Calculated properties

Task: estimate the DFT (PBEsol) result for cerium-doped Hf0.5Zr0.5O2 in the polar Pca2_1 phase, Ce on 6.25% of cation sites ((001) film, 0% epitaxial strain, one Hf15Zr15Ce2O64 SQS supercell) (remark: not checked against measurements).
Answer: a lattice parameter 5.260 Å, cell parameter b 5.061 Å and c 5.084 Å

Task: estimate the DFT (r2SCAN) result for ZrNiSi (Pnma) (lattice parameters b < a < c).
Answer: unit-cell parameter a 6.467 Å, cell parameter along the b axis 3.800 Å and lattice constant c 7.250 Å
As measured, it has a = 6.47, b = 3.815, c = 7.263 Å (quoted from experiment, on the paper's own axes).

Task: estimate the DFT-LDA result for rutile TiO2 with 2 Ga for Ti and 1 O vacancy in 8 formula units (lowest arrangement found, (101) film clamped to the lattice of RuO2, space group P1, the ideal rutile cell's axes) (remark: not checked against measurements; for one orientation of the dopants).
Answer: unit cell parameter a 4.569 Å, unit-cell edge length b 4.431 Å, lattice constant c 2.960 Å, volume per f.u. 29.95 Å3 and max. cell-angle deviation from 90° 1.7 deg

Q: What does DFT-LDA give for h-BN-like AlN with 41.7% Sc substitution on the cation sublattice, layers constrained to be planar (epitaxial constraint: wurtzite-phase (0001), biaxial strain -1%, single quasirandom configuration, Al28Sc20N48) (remark: not checked against measurements)?
A: The a lattice parameter is 3.269 Å and the c is 4.432 Å.

Q: What does hybrid DFT (HSE06) give for chromium-doped wurtzite AlN (33.3% of cation sites) (zero external stress, random alloy modelled by one Al32Cr16N48 SQS) (remark: not checked against measurements)?
A: The a lattice parameter is 3.194 Å and the c is 4.835 Å.

Task: estimate the DFT-LDA result for Al-doped rutile TiO2 with 2 Al replacing Ti and 1 O vacancy per 8 formula units (most stable configuration found, (101)-oriented film, +1% in-plane biaxial strain, P1 symmetry, axes of the ideal rutile cell) (remark: not checked against measurements).
Answer: unit cell parameter a 4.528 Å, unit-cell edge length b 4.549 Å, lattice constant c 2.920 Å, volume per f.u. 30.07 Å3 and max. cell-angle deviation from 90° 1.7 deg

Q: What does r²SCAN+rVV10 give for the layered Ruddlesden-Popper perovskite Ca2TiO4 (film orientation: (001), biaxial strain: -2%, space group: Pbca, axes: ideal Ruddlesden-Popper cell, a ≤ b) (remark: not checked against measurements)?
A: The unit cell parameter a is 3.726 Å, the unit-cell edge length b is 3.726 Å, the lattice constant c is 12.189 Å, the volume per f.u. is 84.61 Å3 and the mean bridging-anion bond angle between neighbouring octahedra is 154.6 deg.

Task: estimate the DFT (PBEsol) result for Mg-doped rutile TiO2 with 1 Mg replacing Ti and 1 O vacancy per 16 formula units (lowest in energy of the arrangements tried, relaxed to σ_ij = 0, Cm space group, indexed on the ideal rutile cell with a ≤ b) (remark: not checked against measurements).
Answer: unit cell parameter a 4.602 Å, unit-cell edge length b 4.602 Å, lattice constant c 2.953 Å, volume per f.u. 31.27 Å3 and max. cell-angle deviation from 90° 0.9 deg

Q: What does DFT (PBEsol) give for wurtzite AlN with Ca on 12.5% of the cation sites and Ti on 12.5% of the cation sites (stress-free, one quasi-random Al36Ca6Ti6N48 cell) (remark: not checked against measurements)?
A: The a lattice parameter is 3.226 Å and the c is 5.044 Å.

Task: estimate the DFT (r2SCAN) result for Mg/Mo co-doped rocksalt AlN with 25% Mg and 8.33% Mo on the cation sites (zero external stress, random alloy modelled by one Al32Mg12Mo4N48 SQS) (remark: not checked against measurements).
Answer: a lattice parameter 4.144 Å

Q: What does r²SCAN+rVV10 give for polar orthorhombic (Pca21) Hf0.5Zr0.5O2 with V on 12.5% of the cation sites and N on 6.25% of the anion sites (stress-free, one quasi-random Hf14Zr14V4O60N4 cell) (remark: not checked against measurements)?
A: The a lattice parameter is 5.298 Å, the cell parameter b is 5.009 Å and the c is 5.056 Å.

Q: What does r²SCAN+rVV10 give for the perovskite phase of LaScO3 ((001)-oriented film under 0% biaxial strain, Pnma phase, pseudocubic axes with a ≤ b) (remark: not checked against measurements)?
A: The unit cell parameter a is 4.041 Å, the unit-cell edge length b is 4.041 Å, the lattice constant c is 4.044 Å, the volume per f.u. is 66.04 Å3, the mean bridging-anion bond angle between neighbouring octahedra is 148.7 deg and the max. cell-angle deviation from 90° is 1.1 deg.

Task: estimate the DFT (PBEsol) result for wurtzite AlN with Mg on 16.7% of the cation sites and Hf on 16.7% of the cation sites ((0001) film at +3% biaxial strain, one quasi-random Al32Mg8Hf8N48 cell) (remark: not checked against measurements).
Answer: a lattice parameter 3.341 Å and c 4.823 Å

Q: What does r²SCAN+rVV10 give for polar orthorhombic (Pca21) ZrO2 with Y on 6.25% of the cation sites and compensating vacancies on 1.56% of the O sites ((111) film at +1% biaxial strain, one quasi-random Zr30Y2O63 cell) (remark: not checked against measurements)?
A: The a lattice parameter is 5.298 Å, the cell parameter b is 5.097 Å and the c is 5.131 Å.

Q: What does RPBE give for ε1-Cu3Ge (Pmmn) (in the setting with a < b)?
A: The unit-cell parameter a is 4.2787 Å, the cell parameter along the b axis is 5.3639 Å and the lattice constant c is 4.6488 Å.
Experimentally, Cu3Ge (Pmmn) has a = 4.2 Å (on the paper's own axes).

Q: What does r²SCAN+rVV10 give for Gd–Ge co-doped polar o-phase Hf0.5Zr0.5O2 (Pca2_1) with Gd on 12.5% and Ge on 6.25% of cation sites, compensated by vacancies on 3.12% of O sites (zero external stress, random alloy modelled by one Hf13Zr13Gd4Ge2O62 SQS) (remark: not checked against measurements)?
A: The a lattice parameter is 5.245 Å, the cell parameter b is 5.103 Å and the c is 5.119 Å.

Task: estimate the DFT (PBEsol) result for HfO2:(In,Ta) in the polar Pca2₁ phase, on 3.12% and 3.12% of cation sites respectively (zero external stress, random alloy modelled by one Hf30InTaO64 SQS) (remark: not checked against measurements).
Answer: a lattice parameter 5.230 Å, cell parameter b 5.017 Å and c 5.043 Å

Q: What does DFT-LDA give for HfO2:(Al,Nb) in the polar Pca2₁ phase, on 3.12% and 3.12% of cation sites respectively (zero external stress, random alloy modelled by one Hf30AlNbO64 SQS) (remark: not checked against measurements)?
A: The a lattice parameter is 5.179 Å, the cell parameter b is 4.961 Å and the c is 4.986 Å.

Task: estimate the DFT (r2SCAN) result for CaGa2Al2 (I4/mmm).
Answer: unit-cell parameter a 4.242 Å and lattice constant c 10.957 Å
In the lab, it shows a = 4.278, c = 11.015 Å (diffraction).

Q: What does DFT (PBEsol) give for NiAs-type PtBi (P63/mmc)?
A: The unit-cell parameter a is 4.361 Å and the lattice constant c is 5.492 Å.
When PtBi (P63/mmc) is measured, a = 4.315, c = 5.49 Å (NiAs type, powder, 298 K, X-ray diffraction).

Q: What does DFT-LDA give for rutile TiO2 with 1 Hf for Ti in 8 formula units ((001) film at +2% biaxial strain, space group C2, the ideal rutile cell's axes a ≤ b) (remark: not checked against measurements)?
A: The unit cell parameter a is 4.678 Å, the unit-cell edge length b is 4.678 Å, the lattice constant c is 2.923 Å, the volume per f.u. is 31.98 Å3 and the max. cell-angle deviation from 90° is 0.4 deg.

Q: What does DFT (PBEsol) give for a (110) superlattice composed of the perovskites SrTiO3 and CaHfO3 (1 and 1 cation planes in turn, stress-free, space group Ccc2, pseudocubic axes a ≤ b) (remark: not checked against measurements)?
A: The unit cell parameter a is 3.916 Å, the unit-cell edge length b is 3.916 Å, the lattice constant c is 4.032 Å, the volume per f.u. is 61.84 Å3, the mean bridging-anion bond angle between neighbouring octahedra is 153.6 deg and the max. cell-angle deviation from 90° is 0.1 deg.

Task: estimate the DFT (r2SCAN) result for YAgSn (P63mc).
Answer: unit-cell parameter a 4.706 Å and lattice constant c 7.445 Å
As measured, it has a = 4.683, c = 7.372 Å (polycrystal, X-ray diffraction).

Q: What does DFT (PBEsol) give for h-BN-like AlN with 27.1% Sc substitution on the cation sublattice, layers constrained to be planar (epitaxial constraint: wurtzite-phase (0001), biaxial strain -1%, single quasirandom configuration, Al35Sc13N48) (remark: not checked against measurements)?
A: The a lattice parameter is 3.202 Å and the c is 4.497 Å.